Formula; Space group; Case; lab value; Method; Remark; Result
ordered AlAs0.5Sb0.5; Cm; Cm chemical order, 44% hetero-pairs; -; PBE; -; "mass density 3.893 g/cm3; mean distance to the closest neighbouring atom 2.549 angstrom; cell parameter a 21.97 angstrom; b-axis lattice constant 4.230 angstrom; cell length c 7.319 angstrom; cell angle beta (conventional cell) 109.4 °"
GeZrSi2O8; Amm2; at 1.5 GPa; -; PBE; -; cell volume per atom 11 Å^3/atom
CdB2HfO6; R-3; at p = 1.5 GPa; -; PBEsol; -; ΔV/V0 -1.073 %
BaCoS2; P4/nmm; -; -; r2SCAN; -; magnetic moment 0.4 Bohr magnetons per atom
MoFeB2 (molybdenum iron boride); Pmc21; +2% isotropic strain within the (100) plane; -; PBEsol; -; "density of states within about 0.2 eV of the Fermi energy 0.656 states/eV per atom; spin polarisation in the vicinity of the Fermi level -40.76 %; max. atomic spin moment ms 1.394 Bohr magnetons; strain energy 12.38 meV/atom; mean in-plane stress (negative in compression) 10.70 GPa"
LiHTaNbO6; R3; -; -; HSE06@PBE; -; calculated energy gap 5.5 eV
zinc-blende InSb; F-43m; -; volume = 34.12 Å³/atom (diffraction); RPBE; -; cell volume per atom 38 Å^3/atom
Ba2ZrSnO6; Fm-3m; -; -; PBEsol; -; cell volume per atom 14 Å^3/atom
Zn4InAlO7 (zinc indium aluminum oxide); P63/mmc; -; -; PBE; -; cell volume per atom 12 Å^3/atom
wurtzite AlN; P63mc; -; AlN (F-43m): highest zone-centre phonon = 646 cm⁻¹ (film, infrared spectroscopic ellipsometry); PBEsol; without LO-TO splitting; highest phonon wavenumber at q = 0 (without LO–TO splitting) 715 cm-1
Co-Ni-Rh-Al compound CoNi2RhAl4; P4/mmm; -; -; PET-OMat-S (machine-learned potential); -; ΔE vs. Pmmm order 0.471 meV/atom
RuCoNiSi6 (ruthenium cobalt nickel silicide); I4mm; -; -; PW91; doubtful: it includes the strain energy of another functional's geometry; ΔHf -0.3 eV atom⁻¹
rock-salt CaTe; Fm-3m; at 0.5 GPa; -; r²SCAN+D4; -; conduction-band effective mass 0.35 m₀
ordered Cd0.75Zn0.25Te; P3m1; -; -; PBEsol; -; cell volume per atom 32 Å^3/atom
NiIn2O4 (nickel indium oxide); I4/mmm; -; -; HSE06; -; calculated energy gap 0.0 eV
ScBiO3 (scandium bismuth oxide); Pm-3m; -; -; PBE; -; ΔHf -2.0 eV atom⁻¹
SnWS2Se2; P3m1; -; -; rev-vdW-DF2; -; density of states within about 0.2 eV of the Fermi energy 0.256 states/eV per atom
Na-Ag compound NaAg2; Fd-3m; -; -; SevenNet-l3i5 (machine-learned potential); -; ΔHf -0.1 eV atom⁻¹
ordered In0.5Al0.5As; P-3m1; -; -; optB88-vdW; without LO-TO splitting; highest phonon wavenumber at q = 0 (without LO–TO splitting) 213 cm-1
ordered In0.8Al0.2P; Imm2; -; -; PBEsol; -; conduction-band effective mass 0.07 m₀
NbMn; Cmmm; -; -; PBEsol; -; ΔHf 0.1 eV atom⁻¹
Sr-Zn-Tl-In compound Sr2Zn4TlIn; R-3m; -; -; LAK; -; density of states within about 0.2 eV of the Fermi energy 0.293 states/eV per atom
Ag2HgSiO4; Pc; +1.6% axial strain in the [010] direction; -; PBEsol; -; "cell parameter a 5.355 angstrom; b-axis lattice constant 6.280 angstrom; cell length c 8.463 angstrom; mass density 7.526 g/cm3; mean distance to the closest neighbouring atom 1.877 angstrom; shortest bond length from Hg to its first coordination sphere 2.228 angstrom"
ordered KCl0.5Br0.5; R-3m; +1% isotropic strain within the (0001) plane; -; r²SCAN+D3(BJ); doubtful; orientationally averaged effective hole mass (harmonic average) 1.791 m₀